DFT results

1. ordered Ga₀.₃₇₅Al₀.₆₂₅As (Pm): TASK calculated widest gap near the Fermi level 2.414 eV, calculated gap between filled and empty levels 2.414 eV
2. ordered HfS₁.₅Se₀.₅ (P3m1): optB86b-vdW calculated widest gap near the Fermi level 0.598 eV, calculated gap between filled and empty levels 0.598 eV
3. ordered ZrBr₁.₅Cl₁.₅ (P6̄2m), Te at the Br position, substitution level 1/9: N12 calculated widest gap near the Fermi level 0.250 eV, calculated gap between filled and empty levels 0.000 eV
4. WAlO₄ (C2/m), Zn at the Al position, 16.7% Zn substitution: HISS (remark: doubtful: the cell isn't fully relaxed) calculated widest gap near the Fermi level 2.670 eV, calculated gap between filled and empty levels 2.670 eV, net spin moment of the cell 1 μB, largest spin moment on one atom 0.498 μB
5. SrSiO3 (Pm-3m), Mg substituting for Sr, 1 in 8: r²SCAN calculated widest gap near the Fermi level 3.904 eV, calculated gap between filled and empty levels 3.904 eV
6. epsilon-indium monoselenide (P6̄m2), Cd at the Se position (site 1 of 2), substitution level 1/16: r2SCAN+rVV10 calculated widest gap near the Fermi level 0.535 eV, calculated gap between filled and empty levels 0.000 eV; vs experiment: undoped InSe (P-6m2): band gap 1.31 eV (4 K, near-band-edge photoluminescence peak)
7. NaTaOCl4, sheet: HSEsol calculated widest gap near the Fermi level 4.079 eV, calculated gap between filled and empty levels 4.079 eV
8. ordered Hg₀.₇₅Zn₀.₂₅S (P4̄3m), neutral vacant Hg site, simulation box of 32 atoms: HSE calculated widest gap near the Fermi level 1.182 eV, calculated gap between filled and empty levels 0.000 eV
9. PtS₂O₈ (C2/m): optB88-vdW calculated widest gap near the Fermi level 1.741 eV, calculated gap between filled and empty levels 1.741 eV
10. Te₂As₂S, free-standing 2D crystal: HSE (remark: doubtful: the k-points may have missed a band edge, or a crossing of bands) calculated widest gap near the Fermi level 0.399 eV, calculated gap between filled and empty levels 0.399 eV
11. BWO (Bi₂WO₆) (P4₂/mnm), neutral H interstitial defect, simulation box of 36 atoms: r2SCAN+D3(BJ) calculated widest gap near the Fermi level 1.658 eV, calculated gap between filled and empty levels 1.658 eV
12. InGa₂Al₃P₆ (P3m1), neutral vacant P site (next to 3 Al and 1 Ga), simulation box of 48 atoms: HSE (remark: doubtful) calculated widest gap near the Fermi level 0.641 eV, net spin moment of the cell 0.500 μB, largest spin moment on one atom 0.041 μB
13. Hg₂Zn₅Te₇ (I4̄m2), Al at the Zn position (site 1 of 3), substitution level 1/10: HSE calculated widest gap near the Fermi level 0.789 eV, calculated gap between filled and empty levels 0.000 eV
14. Ba₂UMnO₆ (Fm3̄m), Ta at the U position, substitution level 1/4: HSE (remark: doubtful) calculated widest gap near the Fermi level 1.418 eV
15. fergusonite lanthanum niobate (C2/c), Pd at the Nb position, substitution level 1/4: DD-RSH-CAM (remark: doubtful) calculated widest gap near the Fermi level 2.480 eV; vs experiment: undoped LaNbO4 (monoclinic fergusonite, C2/c): band gap 4.35 eV (powder, UV-vis diffuse reflectance)
16. InGaAl₄As₆ (P3m1), P at the As position (site 1 of 6), substitution level 1/24: r2SCAN+D3(BJ)-ATM calculated widest gap near the Fermi level 1.044 eV, calculated gap between filled and empty levels 1.044 eV